Crystal, Symmetry, System, Theory, Remark, Result, measured
Ba2Si, No. 225, -, BLYP+D3(BJ), without LO-TO splitting, ω_max(Γ) 182 cm-1, -
beta-GaSe, P63/mmc, "-2.25% biaxial strain in the (0001) plane, other dimensions held", PET-MAD-S 1.6+D3(BJ) (machine-learned potential), without LO-TO splitting, ω_max(Γ) 315 cm-1, "unstrained GaSe (hexagonal layered (beta), P63/mmc): highest zone-centre phonon 306.4 cm⁻¹ (single crystal, Raman scattering)"
ordered Ga0.75In0.25N, No. 215, -, GFN1-xTB (tight binding), -, cell volume per atom 13.8 Å³/atom, -
NbBr4, C2/m, -, PBE0, -, theoretical E_g^dir 2.536 eV, -
Ti2MoCN2, P-3m1, +0.8% uniaxial strain along [1-100], DFT-r2SCAN, -, cell volume per atom 9.9 Å³/atom, -
InScZnO4, R3m, +1.5% uniaxial strain along [1-100], MACE-MPA-0+D3(BJ) (machine-learned potential), -, energy relative to the unstrained structure 1.191 meV atom⁻¹; uniaxial normal stress (compression negative) 2.006 GPa, -
Na2SiO3, No. 36, "+2% biaxial strain in (010), no Poisson relaxation", DFT-PBEsol, -, ε(0) 6.0, -
ordered Hf0.5Zr0.5O2, No. 11, -, DFT-PBE, -, m_e* 0.88 m_e, -